Calculated properties

tantalum(V) oxide [Cmmm, orthorhombic], ε_[010] = +2.4%, uniaxial; SevenNet-l3i5 (machine-learned potential); atomic volume 14 Å³ per atom [measured: unstrained Ta2O5 (Pmmm): volume 12.73 Å³/atom (diffraction)]
InGa2Al2N5 [Cm, monoclinic]; DFT-PBEsol (remark: doubtful); hole effective mass (harmonic mean over directions) 0.961 m_0
Sn4SSeTe2 [Pm, monoclinic], constrained to the Ge4SSeTe2 lattice; rev-vdW-DF2 (remark: doubtful); electronic DOS in a window of about ±0.2 eV centered on the Fermi energy 0.056 states/eV per atom
GeSc4Te7 [P-3m1, trigonal]; LDA (VWN); calculated Eg 0.3 eV
scandium(III) oxide [P42/mcm, tetragonal]; HSEsol; calculated Eg 1.7 eV [measured: Sc2O3 (Ia-3): band gap 6.0 eV (approximate)]
RuNbO4 [Cmmm]; DFT-r2SCAN; net magnetic moment μ 0.0 μ_B/atom
Re3Mn3In2C2 [P4mm]; WC (remark: not the ground state); electronic DOS in a window of about ±0.2 eV centered on the Fermi energy 0.961 states/eV per atom; spin polarisation near the Fermi level 2.38 %; maximum atom-resolved spin moment 2.128 Bohr magnetons
Ag6BiSbO8 [P2, monoclinic]; MACE-MPA-0 (machine-learned potential) (remark: without LO-TO splitting); highest Γ-point phonon frequency 546 cm-1
GeAs2S2Te2 [R3m]; rVV10; formation energy -0.1 eV atom⁻¹
HgZnSSe [R3m, rhombohedral], +3% biaxial strain parallel to (0001); Stillinger-Weber (force field); lowest ω_opt(Γ) (< 0 if imaginary) 74.44 cm-1
In2GeSiO7 [Cm], +2.4% biaxial strain in the (010) plane; DFT-PBE; conduction-band effective mass 0.28 m_0
GeSi2 [Cm, monoclinic], ε_[010] = +0.8%, uniaxial; DFT-PBEsol (remark: doubtful: the gap is so narrow that the bands may be inverted); hole effective mass (harmonic mean over directions) 0.241 m_0
La3Ti2N3O4 [I-4m2]; DFT-PBE; hole effective mass (harmonic mean over directions) 0.580 m_0
AuInSeTe [R3m]; DFT-PBEsol; crystallographic density Dx 7.276 g/cm3; average distance from each atom to its closest neighbor 2.627 Å; a-axis length 4.387 Å; unit-cell parameter c 21.30 Å; average first-shell bond length around the In site 2.567 Å
Pd4AuCuSn2 [Amm2, orthorhombic]; DFT (LDA); electronic DOS in a window of about ±0.2 eV centered on the Fermi energy 0.406 states/eV per atom
Mg2Ni3Ga [R-3m, rhombohedral], ε_[1-100] = +3%, uniaxial; SevenNet-l3i5 (machine-learned potential); energy difference ΔE with respect to the unstrained lattice 4.450 meV per atom; uniaxial stress (+ tensile, − compressive) 3.404 GPa
Pb3ZnS4 [R-3m], at 4 GPa; PBE+D3(BJ); atomic volume 22 Å³ per atom
WMoRu5Ir [Amm2, orthorhombic]; PET-OMat-S (machine-learned potential); atomic volume 14 Å³ per atom
La5N4Sb [C2/m, monoclinic]; DFT-PBEsol; atomic volume 22 Å³ per atom
palladium diphosphide [C2/c, monoclinic], +1% biaxial strain parallel to (001); DFT-PBEsol; calculated Eg 0.3 eV [measured: unstrained PdP2 (C2/c): band gap 0.65 eV]
γ-trisilicon tetranitride, +0.5% biaxial strain parallel to (001); DFT-PBE; atomic volume 8 Å³ per atom [measured: unstrained Si3N4 (P63/m): volume 10.39 Å³/atom (150 K, diffraction)]
CoPtSi2 [Pm, monoclinic], under 12 GPa; DFT-r2SCAN; electronic DOS in a window of about ±0.4 eV centered on the Fermi energy 0.196 states/eV per atom
Ge4SSeTe2 [Pm, monoclinic], -1% biaxial strain parallel to (001); rev-vdW-DF2; d_max from Te to its first coordination shell 2.846 Å; strain perpendicular to the (001) plane 0.526 %
PbCaVO4 [I4mm, tetragonal]; PET-OMat-S (machine-learned potential); VRH shear modulus G 38.85 GPa; Hill-averaged Young's modulus 104.9 GPa; C11 173.8 GPa; C12 54.08 GPa; C13 106.2 GPa; C33 196.2 GPa
trigonal Se [P3221]; DFT (LDA); calculated smallest direct gap 0.415 eV [measured: smallest direct gap 1.95 eV (at an unstated temperature)]
VFeBi [F-43m, cubic]; SCAN; conduction-band effective mass 0.65 m_0
WNbS4 [P-6m2, hexagonal], constrained to the WReS4 lattice; DFT (LDA); electronic DOS in a window of about ±0.2 eV centered on the Fermi energy 0.411 states/eV per atom
OsIrS4 [P2/m]; DFT-r2SCAN; electronic DOS in a window of about ±0.2 eV centered on the Fermi energy 0.847 states/eV per atom
CSi7 [P-43m, cubic]; DFT-r2SCAN; compression modulus 113 GPa
Cu2BiSb [P-6m2, hexagonal]; PET-OMAD-S (machine-learned potential); atomic volume 20 Å³ per atom
TiNb5C5 [Cm, monoclinic]; PET-OMat-S (machine-learned potential) (remark: without LO-TO splitting); highest Γ-point phonon frequency 663 cm-1
InGaAs2 [Aem2]; DFT-r2SCAN; d_max from Ga to its first coordination shell 2.497 Å